Formula & Space group & Theory & Longitudinal sound velocity [km s⁻¹] & Speed of sound (shear) [km s⁻¹] & Characteristic Debye temperature Θ [K] & experimental value \\
\hline
CaBi2 & Cmcm & SCAN & 2.91 & 1.58 & 167 & Debye temperature 157 K (orthorhombic ZrSi2 type, single crystal, calorimetric, low-temperature specific heat in 500 Oe) \\
tetragonal silver gallium sulfide & - & r2SCAN+rVV10 & 4.51 & 1.96 & 236 & Debye temperature 255 K (single crystal) \\